Simulation summary

- CdO (space group P42/mnm): PBEsol mean atomic volume 17 Å^3/atom; vs expt.: CdO (Fm-3m): volume = 12.95 Å³/atom (diffraction)
- Ni₄GeSi₃ (space group Pm): PBE minimum first-shell coordination distance d_min of Ni 2.281 angstrom, longest Ni bond length in the first coordination shell 2.813 angstrom
- GeTi3O8 (space group P3): PBEsol (remark: doubtful) formation enthalpy -2.7 eV/atom
- TaWC2 (space group P4/mmm), +0.75% biaxial strain in the (001) plane: PBEsol (remark: without LO-TO splitting) highest-frequency Γ mode without LO–TO splitting 630 cm^-1
- wurtzite AlSb (space group P63mc), +2.4% biaxial strain in the (0001) plane: PBEsol E_strain 11.94 meV atom⁻¹, average in-plane stress (σxx + σyy)/2 (tensile > 0) 2.652 GPa
- Li₂TaSbO₆ (space group R3), -1.2% (112̄0) biaxial strain: SevenNet-0 (machine-learned potential) mean atomic volume 11 Å^3/atom
- ScGaAl2N4 (space group P3m1), +0.75% biaxial strain in the (0001) plane: PBEsol mean atomic volume 12 Å^3/atom
- CdZnS₂ (space group P3m1): PBEsol+D3 direction-averaged hole mass mh (harmonic mean) 0.419 m₀
- HfTiS₄, two-dimensional crystal, at the lattice parameters of HfTiSe₄: PBEsol direction-averaged hole mass mh (harmonic mean) 0.194 m₀
- RhCuAl₂ (space group P4/mmm): PBE mean atomic volume 14 Å^3/atom
- Cd₅ZnS₂Se₄ (space group P3m1): PBE average electron effective mass 0.09 m₀
- CuCrS₂ (space group R3m), -1% (0001) biaxial strain: PBEsol perpendicular strain ε⊥ along the (0001) normal 0.726 %
- HfGeSi2O8 (space group I-4m2), +2% biaxial strain in the (110) plane, other dimensions held: PBEsol calculated direct gap Eg,dir 1.145 eV
- Be₃MgO₄ (space group I4̄2m), (100) biaxial strain, ε∥ = -1.5%, ε⊥ = 0: PBE0 calculated E_gap 8.7 eV
- Al₂AsP (space group P3m1): PBE elastic tensor component C33 154.5 GPa, elastic tensor component C44 34.44 GPa, ν_VRH 0.263, empirically predicted hardness HV 6.338 GPa, polycrystalline P-wave velocity 6.602 km/s, transverse acoustic velocity vT in polycrystalline form 3.743 km/s
- MoPt₂Ni₃Si₆ (space group P4mm): optB88-vdW mean atomic volume 14 Å^3/atom
- Ru₃Pt (space group Imm2), +1.5% (001) biaxial strain: RPBE electronic DOS in a window of about ±0.2 eV centered on the Fermi energy 1.163 states/eV per atom, Fermi-surface average of vF 3.713 10⁵ m/s
- Ga₈P₇As (space group F4̄3m): PBE mean atomic volume 21 Å^3/atom
- TlIn₃SbBi₃ (space group Amm2), (001) biaxial strain, ε∥ = +3%, ε⊥ = 0: PBE calculated E_gap 0.0 eV
- SnGe4SiN8 (space group R3m): GLLB-SC average electron effective mass 0.21 m₀
- Ga2TeSe, sheet: LDA (remark: doubtful) ionization potential (IP) 5.5 eV
- RbO₃Br (space group R3m): r2SCAN direction-averaged hole mass mh (harmonic mean) 2.267 m₀
- HgSiO₃ (space group C2/m), at 2 gigapascals: PBE longest Si bond length in the first coordination shell 1.878 angstrom, relative change in volume ΔV/V0 -2.418 %
- YInN₂ (space group P4/mmm), -1% axial strain in the [110] direction: PW91 (remark: doubtful) electronic DOS in a window of about ±0.2 eV centered on the Fermi energy 0.030 states/eV per atom
- HfZrNi₂Si₄ (space group Pm): LDA electronic DOS in a window of about ±0.2 eV centered on the Fermi energy 0.262 states/eV per atom
- MgZnSe₂ (space group P6₃mc): PBEsol softest optical mode frequency at q = 0 (negative if unstable) 29.58 cm^-1
- Ni₃Pd (space group P3̄m1): PBEsol electronic DOS in a window of about ±0.4 eV centered on the Fermi energy 1.646 states/eV per atom, degree of spin polarisation around EF -63.73 %, maximum local spin moment 0.805 μ_B
- beta-Mg₃As₂ (space group P3̄m1): PBE formation enthalpy -0.6 eV/atom; vs expt.: Mg3As2 (phase not stated): formation enthalpy = -88.8 kcal/mol (298 K)
- InSc2N3 (space group Immm): PET-MAD-S 1.6+D3(BJ) (machine-learned potential) B0 198 GPa
- SnGeO₄ (space group Cmmm), -1.5% axial strain in the [010] direction: PW91 calculated E_gap 0.7 eV
- ZrNbN2 (space group P4/mmm): PBE unit cell dimension a 3.184 angstrom, c-axis lattice parameter 4.515 angstrom, calculated density 7.696 g/cm³, average nearest-neighbor distance ⟨dNN⟩ 2.251 angstrom, minimum first-shell coordination distance d_min of N 2.251 angstrom, longest N bond length in the first coordination shell 2.258 angstrom
- NaYbS2 (space group R-3m): PBEsol calculated density 5.080 g/cm³, average nearest-neighbor distance ⟨dNN⟩ 2.725 angstrom, unit cell dimension a 3.864 angstrom, c-axis lattice parameter 19.74 angstrom, avg. NN distance at the S site (6 neighbors) 2.775 angstrom; vs expt.: a = 3.91, c = 20 Å (diffraction)